* Zn$_{3}$Ti$_{3}$O (Fd-3m): r2SCAN+rVV10 mass density 6.45 g cm⁻³, formation energy with respect to competing phases -16 meV atom⁻¹, crystal binding energy relative to isolated atoms 4.29 eV atom⁻¹, total density of states (TDOS) at E$_{F}$ 0.63 per eV per atom
* In$_{2}$Pt$_{2}$Ba (I4/mmm): r2SCAN+rVV10 net magnetic moment μ 0.00 Bohr magnetons per atom
* perovskite ScPrO$_{3}$: DFT-HSE06 (remark: 4f moments left out) net magnetic moment μ 0.00 Bohr magnetons per atom
* Ag$_{2}$GeS$_{3}$ (Cmc2$_{1}$): the study of doping limits (r2SCAN, against HSE06's band edges) p-type doping limit above the VBM -0.19 eV
* OsSc$_{3}$C$_{4}$ (101) surface (Immm): r2SCAN+rVV10 surface energy 2.40 J/m²
* SnGaS$_{3}$ (P-31m): r2SCAN+rVV10 formation energy from the elements -0.40 eV atom⁻¹
* Hf$_{4}$Se (101) surface (I-42d): DFT-r2SCAN work function Φ 3.73 eV
* C40 TiSi$_{2}$ (22-43) surface (P6$_{2}$22): DFT-PBEsol surface energy 2.04 J/m²
* InSbSe (Pm): DFT-r2SCAN net magnetic moment μ 0.00 Bohr magnetons per atom
* chalcopyrite CdGeP2 (I-42d): an optimally tuned hybrid (PBE-based, with a spin-orbit correction) calculated direct–fundamental bandgap difference (optimally tuned hybrid functional) 0.00 eV
* Sn$_{2}$Li$_{2}$S$_{3}$ (C2/m): r2SCAN+rVV10 V/N 21.3 Å^3/atom
* Ca$_{5}$Ge$_{2}$Bi (I4/mcm): r2SCAN+rVV10 V/N 28.3 Å^3/atom
* NaBC (0001) surface (P6$_{3}$/mmc): DFT-r2SCAN (remark: may be polar) surface energy 1.77 J/m²
* NiV$_{3}$Zr$_{2}$ (10-10) surface (P6$_{3}$/mmc): DFT-r2SCAN surface energy 2.15 J/m²
* Zr$_{5}$O$_{2}$N (C2/c), interstitial Cl: DFT (LDA) (remark: with one O atom pushed out of its site) binding energy E$_{b}$ of one inserted Cl atom 0.44 eV, excess volume of the cell with one added Cl atom over the pristine cell 11.8 Å³
* double perovskite CdBa$_{2}$TeO$_{6}$: r2SCAN+rVV10 calculated band gap E$_{g}$ 1.94 eV; vs experimental value: CdBa2TeO6 (I4/m): band gap 3.3 eV (powder, diffuse reflectance)
* OsZr$_{8}$Hf$_{7}$O$_{32}$ (P1): DFT-r2SCAN mass density 8.21 g cm⁻³, formation energy with respect to competing phases 50 meV atom⁻¹, crystal binding energy relative to isolated atoms 7.49 eV atom⁻¹
* α-Mg$_{3}$As$_{2}$: G₀W₀@r2SCAN (with r2SCAN's spin-orbit coupling added) minimum vertical band gap from one-shot GW with spin-orbit coupling 2.46 eV, calculated energy difference between the lowest direct and fundamental quasiparticle gaps (G₀W₀ including spin–orbit coupling) 0.00 eV
* Y$_{4}$BSe$_{3}$ (201) surface (Cmmm): DFT-r2SCAN (remark: on (201), with the saddle 1.93 eV below the gas) energy barrier for dissociating gaseous N$_{2}$ on the surface (r²SCAN) 0.00 eV
* CeFeCo (Imma), neutral Co vacancy, Co-rich: DFT-r2SCAN ΔE$_{f}$ 1.57 eV
* Ti2CS (P63/mmc), (10-11) surface: DFT-r2SCAN surface energy 2.05 J/m²
* Sn$_{2}$Ni$_{3}$Y (10-10) surface (P-62m): DFT-r2SCAN (remark: on (10−10), C next to Sn and Y, H to Ni and Y) r2SCAN dissociative adsorption energy of CH$_{4}$ (adjacent fragments) 0.20 eV
* μ-Ni$_{7}$Nb$_{6}$: DFT-r2SCAN (remark: the magnetic order is undecided) largest local moment 0.52 μB, spontaneous magnetization 0.00 T, absolute spin polarisation at the Fermi level 0.00 %, energy by which FM order is favored over the best competing order -2 meV per magnetic atom
* cubic SrTiO3 (Pm-3m): DFT-HSE06 calculated smallest direct gap 3.78 eV; vs experimental value: smallest direct gap 3.75 eV (cubic perovskite, Γ-Γ)
* ZrHf$_{3}$N (010) surface (Pmn2$_{1}$): DFT-r2SCAN r2SCAN molecular adsorption energy of H$_{2}$ -0.37 eV
* LiNbO3-type SnZnO$_{3}$ (R3c): an optimally tuned hybrid (PBE-based) tuned short-range Hartree–Fock exchange fraction 24.5 %, mean-square spread of the Wannier orbital chosen for optimal tuning 0.96 Å²
* Ca2Mg7 (R-3m): DFT-r2SCAN bulk modulus B$_{0}$ 33 GPa
* GaLa$_{2}$Ge$_{2}$ (Immm): r2SCAN+rVV10 (remark: the magnetic order is undecided) largest local moment 0.07 μB, spontaneous magnetization 0.04 T, absolute spin polarisation at the Fermi level 25 %, energy by which FM order is favored over the best competing order 3 meV per magnetic atom
* Sn$_{2}$AuCo (P-3m1): DFT-PBEsol modulus of rigidity 48 GPa, Young's modulus 128 GPa
* TiHfN$_{2}$ (001) surface (P4/mmm): DFT-r2SCAN surface energy 1.63 J/m²
* TiIn$_{20}$Au$_{3}$Se$_{32}$ (Fmm2): r2SCAN+rVV10 modulus of rigidity 14 GPa, Young's modulus 36 GPa
* Ir$_{4}$CrV$_{3}$ (P4/mmm): DFT-r2SCAN (remark: the magnetic order is undecided) largest local moment 2.57 μB, spontaneous magnetization 0.00 T, absolute spin polarisation at the Fermi level 0.00 %, energy by which FM order is favored over the best competing order -25 meV per magnetic atom